DFT results

CsKCa2As2 (space group P4mm)
functional: r2SCAN
E_form: -1.04 eV atom⁻¹

Mn₃GeTe₄ (space group I4̄2m)
functional: HSE06
remark: not the ground state
atomic volume: 34.0 Å³/atom

CSi7 (space group P-4m2)
functional: GFN1-xTB (tight binding)
atomic volume: 18.8 Å³/atom

Ba₄PBiSe (space group I4mm)
functional: MACE-MPA-0 (machine-learned potential)
atomic volume: 44.6 Å³/atom

Al₂SSe₂ (space group I4₁md), -2.4% uniaxial strain along [110]
functional: PBE0
computed energy gap: 4.27 eV

C₁₈H₁₂N₄ (space group P1̄)
functional: HSE06+D3
longest H bond length in the first coordination shell: 1.094 Å

Al₂TeO₆ (space group P3̄1m), +3% biaxial strain in the (11-20) plane
functional: PBEsol
remark: doubtful
harmonic average of the effective mass of holes over crystal directions: 0.767 m_e

C₁₈H₁₀Cl₂O₂S₂ (space group P1̄), at 4.5 GPa
functional: r2SCAN+D4
remark: doubtful: the cell isn't fully relaxed
computed energy gap: 1.24 eV
experiment: C18H10Cl2O2S2 (P-1) at ambient pressure: optical gap 2.08 eV (295 K, optical spectroscopy)

LaPdAs (space group I4₁md)
functional: HSE06
bulk modulus: 100 GPa

SrNbSe3 (space group Pm-3m)
functional: HSE06
bulk modulus: 78 GPa

B2 ScCu (space group Pm-3m)
functional: LDA
density of electronic states g(E) within roughly 0.2 eV on either side of the Fermi level: 0.696 states/eV per atom
average electron speed at the Fermi level: 4.758 10⁵ m/s

Hf₄Se₇Te (space group P3m1), -4.5% biaxial strain in the (0001) plane
functional: LDA
density of electronic states g(E) within roughly 0.4 eV on either side of the Fermi level: 0.200 states/eV per atom

Zn3STe2 (space group C222), C222 order
functional: HSE06
computed energy gap: 1.18 eV

PtTeSe4 (space group C2/m)
functional: r2SCAN+rVV10
remark: without LO-TO splitting
highest optical phonon frequency at Γ: 223 cm-1

AgCdSeF (space group P4/nmm), on the lattice of AgPbSeF
functional: HSE06
computed energy gap: 0.00 eV

Au₅Zn₃ (space group P4/mmm), +0.5% biaxial strain in the (001) plane
functional: PBEsol
atomic volume: 15.8 Å³/atom

Hf₂FePtSb₂ (space group I4̄2d)
functional: HSE06
computed minimum direct band gap: 1.767 eV

Sr₂PtCu (space group P6₃/mmc)
functional: r2SCAN
unit-cell edge length a: 4.363 Å
cell parameter along the c axis: 15.60 Å
mass density: 5.604 g/cm³
mean NN distance: 2.847 Å
d_min(Pt–first shell): 2.519 Å
longest Pt bond length in the first coordination shell: 2.519 Å

Li₂CN₂ (space group I4/mmm), +1% biaxial strain in the (001) plane, other dimensions held
functional: PBEsol
harmonic average of the effective mass of holes over crystal directions: 1.122 m_e
energy relative to the unstrained structure: 0.502 meV per atom
average in-plane stress (tensile positive): 0.902 GPa

Zr2W2N3 (space group C2/m), -1.6% uniaxial strain along [100]
functional: HISS
computed energy gap: 0.00 eV

Cd₂SSe (space group R3̄m), +1.5% shear strain between [1-100] and [11-20]
functional: mBJ
computed energy gap: 0.96 eV

Li₄SiGeS₆ (space group Cm), +3% biaxial strain in the (001) plane
functional: HSE06
computed minimum direct band gap: 2.451 eV
energy relative to the unstrained structure: 7.733 meV per atom
average in-plane stress (tensile positive): 2.077 GPa

ZrV₃Co₄Ge₄ (space group Pm)
functional: r2SCAN
density of electronic states g(E) within roughly 0.4 eV on either side of the Fermi level: 0.773 states/eV per atom

Mn₃Si (space group Pm3̄m)
functional: r2SCAN
mass density: 6.367 g/cm³
mean NN distance: 2.610 Å
unit-cell edge length a: 3.692 Å
mean distance between the silicon site and the 12 closest atoms: 2.610 Å
experiment: Mn3Si (high temperature form): density 6.6 g/cm³ (pycnometry)

K₃SiF₇ (space group P4/mbm)
functional: r2SCAN
atomic volume: 14.5 Å³/atom

Ta₂Co₃Ir (space group R3̄m)
functional: MS-B86bl
remark: doubtful
atomic volume: 13.4 Å³/atom

TiPtGe₂ (space group Pmc2₁), +1.5% uniaxial strain along [010]
functional: PET-OMat-S (machine-learned potential)
remark: doubtful: it relaxed to a cell whose proportions differ from the given one's by over 8%
energy relative to the unstrained structure: 0.839 meV per atom
uniaxial tensile stress (negative in compression): 1.080 GPa

CaMg (space group Pm-3m)
functional: HSE06
atomic volume: 31.8 Å³/atom

UO₂Br (space group Cmcm), +2.4% uniaxial strain along [100]
functional: HSE06+D3(BJ)
atomic volume: 20.4 Å³/atom
experiment: unstrained UO2Br (Cmcm): volume 20.63 Å³/atom (diffraction)

Ba₃In₂O₆ (space group I4/mmm), +1.5% uniaxial strain along [100]
functional: HSE06
computed energy gap: 2.10 eV
experiment: unstrained Ba3In2O6 (tetragonal, I4/mmm): band gap 2.8 eV (powder)

corundum-type In2O3 (space group R-3c), +2.25% shear strain between [0001] and [1-100]
functional: PBEsol
energy relative to the unstrained structure: 1.291 meV per atom
σ_shear: 1.356 GPa

Pt₂Ni₃ (space group I4/mmm)
functional: PBEsol+DMFT
long-time d-shell moment in the paramagnet (maximum over sites): 0.338 μ_B
largest instantaneous d-electron local moment: 1.068 μ_B
mass enhancement m*/m: 1.812